monoclinic SnGe₂O₆ [C2, No. 5], same cell size and shape as SnSi₂O₆ / HSE06@PBE / calculated band gap: 4.3 eV
tetragonal SbAlP₂ [P4̄m2, No. 115], same cell size and shape as GaAlP₂ / GGA-PBEsol / density of states within about 0.2 eV of the Fermi level: 0.484 states/eV per atom / mean Fermi velocity: 5.983 10⁵ m/s
Ca2SrSnF8 [P4mm] / DFT-LDA / hole mass (harmonic mean over directions): 1.701 m_e
hcp Tl / GGA-PBE / volume: 31 Å³ per atom [lab value: volume 28.57 Å³/atom (297 K, diffraction)]
BiSbSe3 [R3m], -0.5% biaxial strain in the (0001) plane / PET-OMAD-S+D3(BJ) (machine-learned potential) / volume: 26 Å³ per atom
SrAl3Ga [F222] / GGA-PBE / density of states within about 0.4 eV of the Fermi level: 0.262 states/eV per atom
B3N2P [Amm2] / r²SCAN+rVV10 / mean electron effective mass: 0.27 electron masses
full-Heusler TiNi₂Sn / vdW-DF-C09 / volume: 14 Å³ per atom [lab value: volume 14.11 Å³/atom (diffraction)]